DFT results

According to DFT-HSE06, Ir5RhTa2 (Amm2) has a mean density of states in a window of roughly ±0.2 eV centred on EF of 0.245 states/eV per atom.
According to DFT-PBEsol, Ca2FeMoO6 (P4/mmm) (on the lattice of Sr2FeMoO6) has a mean density of states in a window of roughly ±0.2 eV centred on EF of 0.285 states/eV per atom, a spin polarization around the Fermi energy of -36.64 % and a highest spin moment of any atom of 3.384 μ_B. In experiments on unstrained Ca2FeMoO6 (P21/c), the ordered moment is 4 μB (for Fe, neutron diffraction).
At the DFT (LDA) level, Co2FeNi3 (P4/mmm) shows a mean density of states in a window of roughly ±0.2 eV centred on EF of 1.053 states/eV per atom, a spin polarization around the Fermi energy of -63.43 %, a highest spin moment of any atom of 2.368 μ_B, a magnetocrystalline anisotropy energy (positive for an easy axis) of 0.036 meV/atom, a magnetocrystalline anisotropy energy density (positive for an easy axis) of 0.564 MJ/m³ and an element-resolved orbital moment for the most magnetic element of 0.041 μ_B.
At the WC level, Hf3Mn2Pd (P4/mmm) shows a mean density of states in a window of roughly ±0.2 eV centred on EF of 0.541 states/eV per atom.
According to optB88-vdW, CPZr3 (Cmcm) has a mean density of states in a window of roughly ±0.2 eV centred on EF of 0.427 states/eV per atom.
At the DFT-r2SCAN level, NpP (P-6m2) shows a mean density of states in a window of roughly ±0.2 eV centred on EF of 1.617 states/eV per atom, a ⟨vF⟩ of 1.488 10⁵ m/s, a spin polarization around the Fermi energy of 94.84 %, a highest spin moment of any atom of 3.523 μ_B and an energy relative to the rock-salt phase of 359.3 meV/atom. As measured, NpP (NaCl type, Fm-3m) has an ordered moment of 1.8 μB (for Np, smaller of two moments in 3+3- structure).
According to LDA (VWN), LaN2 (Fm-3m) has a mean density of states in a window of roughly ±0.2 eV centred on EF of 1.423 states/eV per atom and a ⟨vF⟩ of 2.965 10⁵ m/s.
According to DFT (LDA), Ga3BN2Sb2 (Pm) has a mean density of states in a window of roughly ±0.2 eV centred on EF of 0.244 states/eV per atom.
At the DFT-PBEsol level, AgCu3Ge4Zr2 (C222) (on the lattice of Zr2Cu3AgSi4) shows a mean density of states in a window of roughly ±0.2 eV centred on EF of 0.273 states/eV per atom.
At the DFT-PBEsol level, Co2PdSi4Ti (Pm) shows a mean density of states in a window of roughly ±0.2 eV centred on EF of 0.481 states/eV per atom.
At the LAK level, AlCuRh2 (P2/m) (on the lattice of Ni2CuAl) shows a mean density of states in a window of roughly ±0.2 eV centred on EF of 0.448 states/eV per atom.
According to DFT-r2SCAN, Ni3Si4Ti2 (P-3m1) has a mean density of states in a window of roughly ±0.2 eV centred on EF of 0.397 states/eV per atom.
At the DFT-PBEsol level, B4NbZr2 (Immm) shows a mean density of states in a window of roughly ±0.2 eV centred on EF of 0.387 states/eV per atom.
At the DFT-r2SCAN level, HfIn2Rh4Si (P4/mmm) (+2% biaxial strain in the (001) plane) shows a mean density of states in a window of roughly ±0.2 eV centred on EF of 0.574 states/eV per atom and an average of the two in-plane principal stresses (tension taken as positive) of 3.310 GPa.
According to DFT-r2SCAN, AgCLa (P4/nmm) (on the lattice of LaAgO) has a mean density of states in a window of roughly ±0.2 eV centred on EF of 0.483 states/eV per atom.
At the TM level, LuNiPb (P63mc) shows a mean density of states in a window of roughly ±0.2 eV centred on EF of 0.754 states/eV per atom.
According to DFT-PBEsol, Mo2Si (P-31m) (-1.5% biaxial strain in the (0001) plane) has a mean density of states in a window of roughly ±0.2 eV centred on EF of 0.487 states/eV per atom, a total energy per atom referenced to zero strain of 2.592 meV/atom and an average of the two in-plane principal stresses (tension taken as positive) of -1.403 GPa.
According to DFT-PBEsol, MnP-type GePd (-3.6% biaxial strain in the (001) plane) has a mean density of states in a window of roughly ±0.2 eV centred on EF of 0.303 states/eV per atom, a total energy per atom referenced to zero strain of 26.76 meV/atom and an average of the two in-plane principal stresses (tension taken as positive) of -7.387 GPa.
At the r²SCAN+SOC level, Cu3Ag3Sn2Sb2 (Pm) (remark: doubtful) shows a mean density of states in a window of roughly ±0.2 eV centred on EF of 0.386 states/eV per atom.
According to r²SCAN+SOC, AgF3Mn (Pm-3m) (on the lattice of AgZnF3) has a mean density of states in a window of roughly ±0.2 eV centred on EF of 0.181 states/eV per atom, a highest spin moment of any atom of 4.475 μ_B and a maximum absolute local orbital moment of 0.005 μ_B.
According to revTPSS, Bi2GaIn2P (I-4m2) has a mean density of states in a window of roughly ±0.2 eV centred on EF of 0.078 states/eV per atom.
According to DFT-PBEsol, GaLiRhZn (Pm) (+0.75% uniaxial strain along [001]) has a mean density of states in a window of roughly ±0.2 eV centred on EF of 0.284 states/eV per atom, a total energy per atom referenced to zero strain of 0.262 meV/atom and a tension-positive uniaxial stress of 1.045 GPa.
At the DFT (LDA) level, FePt2Zn (P4/mmm) (+2.4% biaxial strain in the (001) plane, other dimensions held) shows a mean density of states in a window of roughly ±0.2 eV centred on EF of 0.488 states/eV per atom, a ⟨vF⟩ of 5.277 10⁵ m/s, a spin polarization around the Fermi energy of -40.83 %, a highest spin moment of any atom of 2.869 μ_B, an element-resolved orbital moment for the most magnetic element of 0.090 μ_B and a total energy per atom referenced to zero strain of 22.11 meV/atom.
According to DFT (LDA), Se3TeTiZr (Cm) has a mean density of states in a window of roughly ±0.2 eV centred on EF of 0.246 states/eV per atom.